crystal  symmetry  case  theory  remark  result  experimental value
orthorhombic Mo1 Ta1(100) surface  Cmmm, No. 65  11.3 Å film  DFT-PBEsol  -  electronic density of states at the Fermi level N(EF) 1.109 states/eV per atom  -
rhombohedral Ir6 Pt1  R-3m, No. 166  -  PET-MAD-S 1.6 (machine-learned potential)  -  elastic stiffness c44 143.9 GPa  -
trigonal Ga2 Se1 Te1  P-3m1, No. 164  2D sheet, 1 layer  PBE+D3  doubtful  EA 4.17 eV  -
monoclinic Hf2 N5 Zr3  C2/m, No. 12  neutral N-site vacancy (VN) (site 3 of 3), 30-atom cell  DFT-PBEsol  -  average nearest-neighbor outward relaxation at the defect site 0.054 Å; largest host-atom relaxation distance 0.063 Å  -
monoclinic Al1 Li3 Mo2 O6(100) surface  C2/m, No. 12  13.5 Å film  PET-OMat-S (machine-learned potential)  -  specific surface energy 1.41 J/m2  -
orthorhombic PtGe(010) surface  -  7.5 Å film  DFT-PBE  -  DOS within ~0.4 eV of EF 0.491 states/eV per atom  -
orthorhombic Ag1 As1 Li1 Sb1 Sn1  Pmm2, No. 25  -  WC  -  calculated Eg 0.00 eV  -
rhombohedral Al1 In1 O6 Y2  R3, No. 146  -  SevenNet-0 (machine-learned potential)  -  elastic-constant Debye temperature TD 477.7 K  -
HfSnSiGeO8  Cm  -  DFT-r2SCAN  -  average electron effective mass 0.42 m0  -
triclinic Bi2 Sb2 Se1 Te5  P-1, No. 2  -  DFT (LDA)  -  calculated occupied-unoccupied gap 0.118 eV  -
cubic Ba3 S4 Sr1  Pm-3m, No. 221  substitutional Rb on the Sr site (RbSr), 1 in 4  DFT-PBE  doubtful  substitutional energy 3.02 eV  -
scheelite LaNbO4(001) surface  -  8.8 Å film  TPSS  -  EA 2.93 eV  -
tetragonal N1 Ru1 Ta1  P4/nmm, No. 129  -  PET-MAD-S 1.6 (machine-learned potential)  -  mean atomic volume 11.9 Å³/atom  -
VNbO4  F222  -  vdW-DF-cx  -  DOS within ~0.4 eV of EF 0.530 states/eV per atom; spin polarization near the Fermi level 89.64 %; highest spin moment of any atom 1.673 μB  -
trigonal Te(0001) surface  P3121, No. 152  10.0 Å film  DFT-r2SCAN  -  specific surface energy 0.38 J/m2  -
TaTiCN  P4/mmm  Hf substituting for Ti, 1 in 8  PET-OMAD-S (machine-learned potential)  -  substitutional energy 0.17 eV  -
tetragonal Au1 In1 Mn1 Zr1(110) surface  P4mm, No. 99  7.4 Å film  DFT-PBE  -  calculated Eg 0.00 eV  -
orthorhombic N8 Si6 Sr1  Imm2, No. 44  substitutional O on the N site (ON) (site 3 of 3), 1 in 16  DFT-PBEsol  -  lattice parameter a 7.858 Å; b lattice parameter 9.311 Å; unit cell dimension c 4.824 Å; ⟨dNN⟩ (dopant site, 3-fold coordination) 1.845 Å; relative change in volume per atom -0.043 %  -
tetragonal Al5 As1 P4  I-4, No. 82  -  DFT-PBE  -  calculated lowest direct bandgap 1.984 eV  -
wurtzite AlN(10-10) surface  -  5.4 Å film  DFT (LDA)  -  EA 3.32 eV  AlN (P63mc): electron affinity = 1.9 eV
SnMgO2  P21/m  -  MACE-MPA-0 (machine-learned potential)  -  mean atomic volume 16.6 Å³/atom  -
cubic C1 In1  Fm-3m, No. 225  neutral In interstitial (In_i), 32-atom cell  DFT-r2SCAN  -  DOS within ~0.4 eV of EF 0.475 states/eV per atom  -
trigonal Hf1 S1 Se1  P3m1, No. 156  2D sheet, 3 layers  DFT-PBE  doubtful  EA 5.14 eV  -
Mo  R-3m  -  DFT-PBE  -  DOS within ~0.4 eV of EF 0.653 states/eV per atom; isotropically averaged Drude plasma energy 8.557 eV; ħω_p,ab 8.570 eV; bare c-axis plasma frequency ωp,c 8.530 eV; direction-averaged ρλ 6.036 10⁻¹⁶ Ω m²; ρ0λ within the basal plane 6.004 10⁻¹⁶ Ω m²  Mo (Im-3m): plasma energy = 7.46 eV (by Drude fit to optical constants), plasma energy = 7.2 eV (295 K, Drude fit), plasma energy = 5.78 eV (from infrared Drude fit, optical), product of resistivity and mean free path = 6.2 10⁻¹⁶ Ω m² (film, 295 K, by Fuchs' model, Fuchs-Sondheimer fit of resistivity against thickness)
trigonal Al1 In3 Sn4 Sr4  P3m1, No. 156  -  DFT-PBEsol  -  mean atomic volume 29.7 Å³/atom  -
Al7P6As  Cm  neutral Al vacancy (site 3 of 7), 42-atom cell  DFT-HSE06  doubtful  total magnetic moment per cell 3 μB  -
cubic F8 Pb3 Sn1  Pm-3m, No. 221  -  PET-MAD-S 1.6 (machine-learned potential)  -  mean atomic volume 17.1 Å³/atom  -
monoclinic Nb2 S5(100) surface  C2, No. 5  15.6 Å film  HSE06+D3(BJ)  -  EA 5.61 eV  -
CsRb3IrCuC4  P3m1  (11-20) surface, 5.5 Å film  DFT-PBEsol  -  calculated lowest direct bandgap 0.444 eV  -
hexagonal Ga2 La1(11-20) surface  P6/mmm, No. 191  10.7 Å film  DFT-PBEsol  -  DOS within ~0.2 eV of EF 0.880 states/eV per atom  -
kotulskite (PdTe)  P63/mmc  (11-20) surface, 10.5 Å film  DFT (LDA)  doubtful: it includes the strain energy of another functional's geometry  specific surface energy 0.83 J/m2  -
tetragonal Ba2 O6 Sc1 Ta1  P4/mmm, No. 123  neutral antisite Sc on the Ba sublattice (ScBa), 30-atom cell, from the pure elements  DFT-PBE  -  formation energy 0.55 eV  -